Computed values

| Compound | Space group | System | Functional | Remark | Result | measured |
|---|---|---|---|---|---|---|
| ordered W0.5Mo0.5Te2 | P-6m2 | - | r2SCAN+rVV10 | doubtful | harmonic mean of the directional hole effective masses 1.284 m_e | - |
| CuO | P42/mmc | (001) plane strained biaxially by -0.75% | PBE | - | V/N 11.2 Å^3/atom | unstrained CuO (C2/c): volume 10.13 Å³/atom (diffraction) |
| Sb2Se3 | Pnma | +1% uniaxial strain along [010] | PBE+D3(BJ) | - | computed smallest valence-to-conduction band gap at the same k-point 0.810 eV | unstrained Sb2Se3 (orthorhombic, Pnma): smallest direct gap 1.17 eV (298 K) |
| NaHgBr2 | R-3m | same cell size and shape as NaAuBr2 | r2SCAN | - | mean density of states in a window of roughly ±0.2 eV centred on EF 0.845 states/eV per atom; ⟨vF⟩ 2.245 10⁵ m/s | - |